DFT results

According to DFT-HSE06, TiTaO3N (#14) has a calculated direct band gap of 3.30 eV, a crystal density of 7.87 g/cm³ and an energy above the lowest-energy combination of other phases of 44 meV per atom.
At the DFT-r2SCAN level, a (3 2 1) slab of Pt3In3Sn4 (#229) shows a surface formation energy of 0.58 J m-2.
At the DFT-r2SCAN level, TaIrGe (#62) shows an enthalpy of formation of -0.50 eV per atom.
According to r2SCAN+rVV10, ordered ErSb0.25As0.75 (#221) (remark: 4f moments left out) has a net spin moment of 0.00 μ_B/atom.
According to r2SCAN+U, elpasolite Rb2NaFeF6 has a volume of 15.1 Å^3/atom. As measured, it has a volume of 15.15 Å³/atom (293 K, diffraction).
At the DFT-r2SCAN level, Na2Se2O5 (#11) shows a self-trapped hole (STH) binding energy of 0.60 eV and a position of the hole polaron level relative to the valence band edge of 1.64 eV.
At the DFT-r2SCAN level, BeGa2GeAs4 (#121) shows an enthalpy of formation of -0.34 eV per atom.
At the HSE06, as a correction to r2SCAN+rVV10 level, a (11-20) slab of AgCl (#194) (remark: about 1.0 eV less on a face of like energy) shows an ionisation energy (IE) of the most stable crystal face calculated with HSE06 of 7.83 eV and an electron affinity χ calculated with HSE06 of 5.02 eV. In experiments on AgCl (Fm-3m), the ionisation energy is 7.55 eV (UPS) and the electron affinity is 3 eV.